We ran PBE+D3(BJ) on orthorhombic Ga2AlAs3 (#44) ((001) biaxial strain, ε = -1.6%) and found that its cell volume per atom is 23 Å³ per atom.
When rock-salt ScSb is calculated with SevenNet-l3i5 (machine-learned potential), the cell volume per atom is 26 Å³ per atom. As measured, it has a volume of 25.14 Å³/atom (diffraction).
When L12 NiAu3 is calculated with PBEsol, the cell volume per atom is 15 Å³ per atom.
We ran PBEsol on ScAl3N4 (P-43m) and found that its cell volume per atom is 11 Å³ per atom.
When Sn3Si3N8 (Pm) (-1.2% biaxial strain in the (010) plane) is calculated with PET-OMat-S (machine-learned potential), the cell volume per atom is 13 Å³ per atom.
We ran r2SCAN on tetragonal NaBiTe2 (#141) and found that its cell volume per atom is 32 Å³ per atom.
We ran PET-OMat-S (machine-learned potential) on half-Heusler NiScSb and found that its cell volume per atom is 19 Å³ per atom.
When trigonal W3MoS4Te4 (#156) ((0001) biaxial strain, ε = -1%) is calculated with rev-vdW-DF2, the cell volume per atom is 21 Å³ per atom.
When trigonal MgCdZnSe3 (#156) is calculated with WC, the cell volume per atom is 26 Å³ per atom.
We ran PET-MAD-S 1.6 (machine-learned potential) on As2Sb2SeTe5 (Pm) and found that its cell volume per atom is 31 Å³ per atom.
When HfNi6Al (P4/mmm) is calculated with MACE-MPA-0 (machine-learned potential), the cell volume per atom is 12 Å³ per atom.
We ran BLYP on TlCuMnN2 (P-4m2) and found that its cell volume per atom is 18 Å³ per atom.
When monoclinic SnGeSSe (#6) is calculated with rev-vdW-DF2, the cell volume per atom is 24 Å³ per atom.
We ran PBE+D3(BJ) on trigonal InSbNP (#156) ((0001) biaxial strain, ε = +1%) and found that its cell volume per atom is 23 Å³ per atom.
We ran r2SCAN on B2 AgGd and found that its cell volume per atom is 24 Å³ per atom. Experiment gives AgGd (Pm-3m) a volume of 24.37 Å³/atom (diffraction).
When rhombohedral CuScF4 (#166) is calculated with PBEsol, the cell volume per atom is 12 Å³ per atom.